Simulation summary

When CrO5Pb2 in #12 is calculated with hybrid DFT (HSE06), the calculated widest gap in the density of states around E_F is 2.641 eV and the calculated energy of the lowest unoccupied state relative to the highest occupied state is 2.641 eV. As measured, CrO5Pb2 (C2/m) has a band gap of 2.4 eV (film, spectral photoconductivity).
We ran PBE+D3(BJ) on a 2D slab of F4Pb in #139 (1 monolayer) and found that its conduction band minimum below the vacuum level is 7.97 eV.
When the (111) surface of K2S in Fm-3m (16.6 Å film) is calculated with vdW-DF-cx (remark: doubtful: it includes the strain energy of another functional's geometry), the E_surf is 0.27 J/m².
When a 2D slab of InSb3Se3Te3 is calculated with optB88-vdW (remark: doubtful), the ionisation energy is 5.47 eV.